With LDA+U, we obtain for GdInO3 (space group R-3c) a magnetic moment of 1.40 μB/atom.
Calculations on CuAgCdSnS4 (space group I-4) with MACE-MPA-0 (machine-learned potential) yield a bulk elastic modulus of 54 GPa.
With r2SCAN, we obtain for LiBa2CuBi2 (space group P-6m2) (remark: doubtful: the gap is so narrow that the bands may be crossed or inverted) a computed minimum direct energy gap of 0.131 eV.
With HSE06, we obtain for Sr2MgS3 (space group P-3m1) (remark: without LO-TO splitting) a highest-frequency Γ mode without LO–TO splitting of 317 1/cm.
With HSE06, we obtain for BaPtAlSn2 (space group Imm2) a computed band gap of 0.00 eV.
With r2SCAN, we obtain for Ti2N (space group R-3m) (on the lattice of Mo2N) an average nearest-neighbor distance of 2.051 Å and a mean Ti-site bond distance (CN = 3) of 2.051 Å.
With rev-vdW-DF2, we obtain for ordered Hf0.5Zr0.5PtS3Se (space group Cm) a volume of 21.2 Å3/atom.
With r2SCAN, we obtain for Pb2Sb2O7 (space group C2/m) (on the lattice of Ca2Sb2O7) a computed band gap of 1.54 eV.
With HSE06, we obtain for Nb6C2ON3 (space group Cm) (+2.4% biaxial strain in the (001) plane) a density of states within about 0.4 eV of the Fermi energy of 0.119 states/eV per atom, a strain energy of 23.02 meV per atom and an avg. in-plane stress (+ = tension) of 13.06 GPa.
With PBEsol, we obtain for ordered LaCuGe0.5Si0.5 (space group P4mm) (on the lattice of La2Ru2GeSi) an e-ph resistivity at 300 K (I ∥ ab) of 45.48 μΩ-cm, a 300 K lattice-scattering resistivity along c of 179.5 μΩ-cm, an e-ph coupling constant of 0.281 and an electronic mean free path at T = 300 K of 6.176 nm.
With PET-OMat-S (machine-learned potential), we obtain for BeCN2 (space group I-4m2) (remark: without LO-TO splitting) a highest-frequency Γ mode without LO–TO splitting of 2137 1/cm.
Calculations on CaSnAs2O8 (space group C2/m) with HSE06 yield a ΔHf of -1.77 eV atom⁻¹.
With HSE06, we obtain for Li2MgZnAs2 (space group P-4m2) (remark: doubtful: it includes the strain energy of another functional's geometry) a ΔH_mix relative to LiMgAs (F-43m) and LiZnAs (F-43m) of 11.87 meV per atom.
Calculations on ordered Ga0.4Al0.6P0.4As0.6 (space group R3m) with AM05 (remark: doubtful: it includes the strain energy of another functional's geometry) yield a ΔHf of -0.40 eV atom⁻¹.
Calculations on InGeAlTe3 (space group P3m1) with PBEsol (remark: without LO-TO splitting) yield a highest-frequency Γ mode without LO–TO splitting of 254 1/cm.
Experiment gives N2 (Pa-3) an optical gap of 8.5 eV (film, 6 K, VUV absorption). Calculations on N (space group P63/mmc) (+3% uniaxial strain along [11-20]) with HSE06+D3 yield a computed band gap of 9.21 eV.
Calculations on Ga2Al4N3As3 (space group Pmm2) with r2SCAN yield a ΔHf of -0.65 eV atom⁻¹.
Calculations on SrCaSn (space group Pnma) with HSE06 yield a ΔHf of -0.74 eV atom⁻¹.
With PBEsol, we obtain for TiRu3C (space group Pm-3m) an electrical resistivity at 300 K of 15.1 μΩ-cm.
With HSE06, we obtain for SrAg4 (space group I4/mmm) a density of states within about 0.2 eV of the Fermi energy of 0.288 states/eV per atom.
Calculations on K3InBr4 (space group I4/mmm) (+3.6% biaxial strain in the (001) plane, other dimensions held) with HSE06 yield a computed band gap of 3.36 eV.
Calculations on CsLiSnBr4Cl2 (space group C2) (-1% biaxial strain in the (001) plane) with rSCAN yield a computed band gap of 2.66 eV.
Measurements on Ga0.2In0.8N (alloy, P63mc) find a band gap of 0.98 eV (film, 10 K, photoluminescence). Calculations on ordered Ga0.2In0.8N (space group Imm2) with evGW0@r2SCAN yield a computed band gap of 0.30 eV.
With r2SCAN+rVV10, we obtain for CoNi3F4Br4 (space group Cm) (remark: not the ground state) a mean Co–neighbor distance (3 nearest neighbors) of 2.072 Å and a mean Ni–neighbor distance (3 nearest neighbors) of 2.061 Å.
Calculations on anti-ReO3-type Na3N with HSE06 yield a ΔHf of 0.33 eV atom⁻¹.
Calculations on MgPbSeS (space group P1) with r2SCAN+rVV10 yield a directional harmonic mean hole mass ⟨1/mh*⟩⁻¹ of 0.694 m_e.
Measurements on unstrained NbAs2 (C2/m) find a band gap of 0 eV (a metal, no gap). With HSE06, we obtain for NbAs2 (space group C2/m) (+0.5% biaxial strain in the (001) plane) a computed band gap of 0.00 eV.
Calculations on Cu2ZnAl (space group Fm-3m) (on the lattice of Ir2ZnAl) with r2SCAN yield a computed band gap of 0.00 eV.
With PBEsol, we obtain for TiGeO4 (space group I-4m2) (remark: doubtful) a me* of 1.03 m_e.
With PBEsol, we obtain for AlSiS3 (space group P-31m) a stiffness matrix element C33 of 95.35 GPa, a stiffness matrix element C44 of 36.54 GPa, a frequency of the highest optical mode at Γ in the computed cell of 500.9 1/cm, a Poisson's ratio (Voigt–Reuss–Hill average) of 0.237, a polycrystalline longitudinal elastic wave velocity vl of 6.981 km s⁻¹ and a transverse sound velocity vt of the polycrystalline aggregate of 4.101 km s⁻¹.
Calculations on F (space group R-3m) with HSE06+D3 (remark: without LO-TO splitting) yield a highest-frequency Γ mode without LO–TO splitting of 1101 1/cm.
Calculations on BaEu4Cd (space group P4/mmm) (on the lattice of BaEu4Y) with r2SCAN (remark: doubtful: it relaxed to a cell whose proportions differ from the given one's by over 8%) yield a density of states within about 0.2 eV of the Fermi energy of 1.423 states/eV per atom, a spin polarization around the Fermi energy of 47.14 % and a highest spin magnetic moment among all atomic sites of 7.484 Bohr magnetons.